Calculated properties

We ran r²SCAN+rVV10 on GeSb₂S₄ (R3m, no. 160) and found that its calculated direct band gap is 0.245 eV.
When Nb₄AsP₃ (C2, no. 5) is calculated with SevenNet-0 (machine-learned potential), the minimum optical phonon frequency ω_min at the Γ point (imaginary modes negative) is 92.52 cm⁻¹.
When InSb is calculated with DFT-PBEsol, the volume per atom is 35 Å3/atom. When it is measured, the volume is 33.98 Å³/atom (diffraction).
We ran DFT-r2SCAN on elpasolite Cs2LiYCl6 (Fm-3m) (+2% uniaxial strain along [110]) and found that its E_strain is 1.093 meV per atom and its stress along the uniaxial loading direction (positive for tension) is 0.588 GPa.
We ran GFN1-xTB (tight binding) on W₄S₃Se₅ (Pm, no. 6) (strained +2.4% in shear between [010] and [001]) and found that its calculated direct band gap is 1.619 eV.
We ran optB86b-vdW on TiVW₂ (P2/m, no. 10) and found that its calculated band-gap energy is 0.0 eV.
We ran DFT-PBE on Ni₈In₃Bi (P-6m2, no. 187) (at 1.5 gigapascals) and found that its volume per atom is 14 Å3/atom.
We ran PET-OMat-S (machine-learned potential) on NaFeO2 (C2/m) (+0.75% biaxial strain in the (001) plane) and found that its E_strain is 1.191 meV per atom and its direction-averaged in-plane stress σ_ip (positive for tension) is 2.272 GPa.
We ran DFT-PBE on RuAsP (Pmn21) (-1.5% uniaxial strain along [001]) and found that its minimum optical phonon frequency ω_min at the Γ point (imaginary modes negative) is 129.6 cm⁻¹.
We ran PET-OMat-S (machine-learned potential) on Mn6SnGeC2 (P4/mmm) and found that its volume per atom is 11 Å3/atom.
When InS (P6₃/mmc, no. 194) is calculated with DFT (LDA), the volume per atom is 25 Å3/atom. In experiments on InS (Pnnm), the volume is 23.29 Å³/atom (diffraction).
We ran rev-vdW-DF2 on ReSSe (R3m, no. 160) (remark: without LO-TO splitting) and found that its highest Γ-point phonon frequency is 360 cm⁻¹.
When KLaNbTiO₆ (F-43m, no. 216) is calculated with LAK, the electronic density of states near the Fermi level (within about 0.2 eV) is 0.232 states/eV per atom.
When Ga2TeSe (P-6m2) (-1% biaxial strain in the (0001) plane) is calculated with PBE+D3(BJ), the volume per atom is 27 Å3/atom.
We ran MACE-MPA-0 (machine-learned potential) on SnGe₄C (P2₁, no. 4) and found that its volume per atom is 20 Å3/atom.
When Ge₃Si₃N₈ (R3, no. 146) is calculated with PET-OMAD-S (machine-learned potential), the shear modulus (VRH average) is 115.1 GPa, the Young's modulus E in the Hill approximation is 294.6 GPa, the elastic stiffness constant C11 is 409.2 GPa, the elastic stiffness constant C12 is 142.4 GPa, the elastic stiffness constant C13 is 114.0 GPa and the elastic stiffness constant C33 is 446.5 GPa.